Simulation summary

We ran LDA on magnesium germanium nitride (P3m1, No. 156) (remark: without LO-TO splitting) and found that its top zone-centre optical mode is 821 cm-1. We ran PBEsol on Ge2SeTe (Cm) (-0.75% uniaxial strain along [010]) and found that its energy relative to the unstrained structure is 0.396 meV per atom and its σ (uniaxial, tension positive) is -0.623 GPa. When Mg2GeZnO4 (P4/mmm) is calculated with r²SCAN, the D(E) averaged from about 0.2 eV below to about 0.2 eV above EF is 0.051 states/eV per atom. When MgVPCl (P4/mmm, No. 123) (-0.75% biaxial strain parallel to (001)) is calculated with PBE, the unit cell dimension a is 3.697 angstrom, the c lattice constant is 5.125 angstrom, the theoretical density is 3.358 g/cm³, the nearest-neighbor distance averaged over all atoms is 2.563 angstrom, the minimum distance from Cl to its nearest neighbors is 2.563 angstrom and the longest Cl–neighbour distance in the first coordination sphere is 2.614 angstrom. We ran WC on smithsonite (zinc carbonate) ((0001) plane strained biaxially by +1.5%, remaining dimensions unchanged) and found that its reciprocal of the direction-averaged inverse hole effective mass is 1.727 mₑ, its energy relative to the unstrained structure is 5.161 meV per atom and its average of the two in-plane principal stresses (tension taken as positive) is 5.651 GPa. Experiment gives MgS (Fm-3m) a volume of 17.61 Å³/atom (diffraction). When magnesium sulfide (R3m, No. 160) is calculated with PET-OMAD-S (machine-learned potential), the V/N is 22.5 Å3/atom. We ran PBE on AuAgCu2In2 (P-6m2) and found that its ΔHf is 0.07 eV atom⁻¹. When V2TaMoC4 (vanadium tantalum molybdenum carbide) (C2/m, No. 12) is calculated with PBE, the D(E) averaged from about 0.2 eV below to about 0.2 eV above EF is 0.456 states/eV per atom. Experiment gives Co (Fm-3m) a bulk modulus of 187 GPa (fcc). When fcc cobalt is calculated with MEAM (force field), the bulk modulus B0 is 195 GPa. When W2MoSi6 (C222) (-1.5% uniaxial strain along [001]) is calculated with PBEsol, the V/N is 13.2 Å3/atom. When GaAlN2 (gallium aluminum nitride) (R3m, No. 160) is calculated with PBE, the elastic Debye temperature θD is 722.9 K. We ran HSE06@PBE on a sheet of germanium telluride and found that its E_vac − E_VBM is 4.01 eV. As measured, Sr2FeO3Cl (P4/nmm) has an ordered moment of 3.93 μB (for Fe, at 4 K, by neutron diffraction, on a powder). We ran PBEsol on Sr2FeO3Cl (P4/nmm, No. 129) and found that its highest spin magnetic moment among all atomic sites is 3.495 Bohr magnetons. When GeHf3O8 (C2) is calculated with vdW-DF-cx (remark: doubtful: it includes the strain energy of another functional's geometry), the ΔHf is -2.85 eV atom⁻¹. When 4H-SiC (P63mc) is calculated with PBEsol+D3 (remark: doubtful: it includes the strain energy of another functional's geometry), the total-energy difference E − E_P3m1 is -0.12 meV per atom. In experiments on LaFeO3 (Pnma), the ordered moment is 4.65 μB (for Fe, 43 K, neutron powder diffraction). When lanthanum ferrite (Pm-3m, No. 221) is calculated with TPSS, the D(E) averaged from about 0.2 eV below to about 0.2 eV above EF is 0.502 states/eV per atom, the spin polarization ratio near the Fermi energy is -66.07 % and the highest spin magnetic moment among all atomic sites is 2.354 Bohr magnetons. When Mn2TiMoO7 (manganese titanium molybdenum oxide) (Cm, No. 8) is calculated with PBE+U, the reciprocal of the direction-averaged inverse hole effective mass is 1.359 mₑ and the highest spin magnetic moment among all atomic sites is 4.508 Bohr magnetons. When CsCl-type lithium auride is calculated with PBE, the ΔHf is -0.55 eV atom⁻¹. When NaCrZn3Si (sodium chromium zinc silicide) (C2/m, No. 12) is calculated with PBE, the unit cell dimension a is 10.20 angstrom, the b-axis length is 9.601 angstrom, the c lattice constant is 5.006 angstrom and the ∠(a, c) of the conventional cell is 119.1 °. When GeSi4C5 (I-4, No. 82) is calculated with GFN1-xTB (tight binding) (remark: without LO-TO splitting), the top zone-centre optical mode is 738 cm-1. When WCo2Al (Fm-3m) (spins alternating (111) planes) is calculated with PBEsol, the V/N is 12.3 Å3/atom. In experiments on unstrained BaZrO3 (Pm-3m), the band gap is 4.93 eV (powder, diffuse reflectance). When cubic barium zirconate (Pm-3m, No. 221) (+2.4% [111] uniaxial strain) is calculated with PBEsol, the theoretical energy gap is 2.98 eV. We ran PBE on PbSi3Ge4 (Amm2, No. 38) and found that its theoretical density is 4.933 g/cm³, its nearest-neighbor distance averaged over all atoms is 2.468 angstrom, its unit cell dimension a is 4.082 angstrom, its b-axis length is 8.227 angstrom, its c lattice constant is 11.67 angstrom and its mean Pb-site bond distance (CN = 4) is 2.656 angstrom. When Lu4AlNbO10 (lutetium aluminum niobium oxide) (Cc, No. 9) (-1.2% biaxial strain parallel to (100)) is calculated with SevenNet-l3i5 (machine-learned potential), the energy relative to the unstrained structure is 1.853 meV per atom and the average of the two in-plane principal stresses (tension taken as positive) is -1.753 GPa.